{"compound": "LiMgIr4Sn4", "space_group": "Pmm2", "system": "1 + 1 superlattice", "method": "LDA", "electronic density of states near the Fermi level (within about 0.4 eV) [states/eV per atom]": 0.424}
{"compound": "A15 Nb3Si", "space_group": "Pm-3n, No. 223", "method": "LDA", "electronic density of states near the Fermi level (within about 0.4 eV) [states/eV per atom]": 1.109}
{"compound": "NbTaCo3Ir", "space_group": "R3m", "method": "r²SCAN+rVV10", "electronic density of states near the Fermi level (within about 0.4 eV) [states/eV per atom]": 0.928, "spin polarization ratio near the Fermi energy [%]": -17.72, "maximum atom-resolved spin moment [Bohr magnetons]": 1.687}
{"compound": "TaNbS4", "space_group": "P-6m2", "system": "1 + 1 superlattice", "method": "OFR2", "electronic density of states near the Fermi level (within about 0.4 eV) [states/eV per atom]": 0.674}
{"compound": "SrPdAu4", "space_group": "P-6m2, No. 187", "method": "HSE06", "electronic density of states near the Fermi level (within about 0.4 eV) [states/eV per atom]": 0.216}
{"compound": "hcp Y", "space_group": "P6_3/mmc, No. 194", "method": "LDA", "electronic density of states near the Fermi level (within about 0.4 eV) [states/eV per atom]": 1.740}
{"compound": "Mg2Pt2AlGa", "space_group": "P-3m1, No. 164", "system": "2 + 2 superlattice", "method": "HSE06", "electronic density of states near the Fermi level (within about 0.4 eV) [states/eV per atom]": 0.262}
{"compound": "Cr2Mn3In", "space_group": "P4/mmm, No. 123", "method": "HSE06", "electronic density of states near the Fermi level (within about 0.4 eV) [states/eV per atom]": 0.310}
{"compound": "Co", "space_group": "Fm-3m, No. 225", "method": "TM", "electronic density of states near the Fermi level (within about 0.4 eV) [states/eV per atom]": 1.001, "spin polarization ratio near the Fermi energy [%]": -70.45, "maximum atom-resolved spin moment [Bohr magnetons]": 1.702, "observed": "Co (cubic close-packed (fcc), nanocrystalline, Fm-3m): ordered moment = 1.8 μB (film, 21.6 nm, for Co, 300 K, SQUID magnetometry)"}
{"compound": "Ba3PtPd8", "space_group": "R-3m, No. 166", "method": "MS1", "electronic density of states near the Fermi level (within about 0.4 eV) [states/eV per atom]": 0.614}
{"compound": "Mn2Co2Pt2AlGa", "space_group": "P-4m2, No. 115", "system": "1 + 1 superlattice", "method": "r2SCAN", "electronic density of states near the Fermi level (within about 0.4 eV) [states/eV per atom]": 0.247, "spin polarization ratio near the Fermi energy [%]": 52.42, "maximum atom-resolved spin moment [Bohr magnetons]": 3.627}
{"compound": "Zr3AlC", "space_group": "Pm-3m, No. 221", "method": "LDA", "remark": "doubtful: the average over energy may be far from the value at the Fermi level itself, and can even change the other way", "electronic density of states near the Fermi level (within about 0.4 eV) [states/eV per atom]": 0.525}
{"compound": "ZrTe", "space_group": "P-6m2, No. 187", "method": "r²SCAN-L", "electronic density of states near the Fermi level (within about 0.4 eV) [states/eV per atom]": 0.280}
{"compound": "WB2", "space_group": "R-3m, No. 166", "method": "rSCAN", "electronic density of states near the Fermi level (within about 0.4 eV) [states/eV per atom]": 0.268}
{"compound": "MnCr", "space_group": "P4/nmm", "system": "2 + 2 superlattice", "method": "BEEF-vdW", "electronic density of states near the Fermi level (within about 0.4 eV) [states/eV per atom]": 1.411}
{"compound": "NaFeF3", "space_group": "Cmcm", "method": "PBEsol", "electronic density of states near the Fermi level (within about 0.4 eV) [states/eV per atom]": 0.538, "spin polarization ratio near the Fermi energy [%]": -100, "maximum atom-resolved spin moment [Bohr magnetons]": 3.558, "observed": "NaFeF3 (Pnma): ordered moment = 4.246 μB (for Fe, 2 K, neutron powder diffraction)"}